* ordered Mg0.5Cd0.5Pt (#139): r2SCAN+SOC volume 16.3 Å³ per atom
* RbK2ScCl6 (R-3), +0.5% uniaxial strain along [11-20]: MACE-MPA-0 (machine-learned potential) volume 33.3 Å³ per atom
* In2CaSe4 (#97): optB88-vdW volume 28.0 Å³ per atom
* chalcostibite copper antimony disulphide (#62): r²SCAN volume 21.0 Å³ per atom; vs experiment: volume 20.70 Å³/atom (diffraction)
* Nb2S (#129), +2% axial strain in the [110] direction: r2SCAN+rVV10 volume 17.3 Å³ per atom
* Fe3Co2Pd (P2/m): r²SCAN (remark: doubtful: it relaxed to a cell whose proportions differ from the given one's by over 8%) volume 12.3 Å³ per atom
* strontium metatantalate (#123): SevenNet-l3i5 (machine-learned potential) volume 14.1 Å³ per atom; vs experiment: SrTa2O6 (Pnma): volume 13.12 Å³/atom (diffraction)
* Sc3SnO (Pm-3m): HSE volume 17.4 Å³ per atom
* In3Cd2NaBa6 (#71), (010) biaxial strain, ε = +2%: r2SCAN+SOC volume 40.1 Å³ per atom
* Pt2FeMg (#123): revTPSS volume 14.5 Å³ per atom
* AlGaInP3 (#25): PET-OMat-S (machine-learned potential) volume 22.6 Å³ per atom
* BaZn3Ga (I4mm): PET-OMat-S (machine-learned potential) volume 22.8 Å³ per atom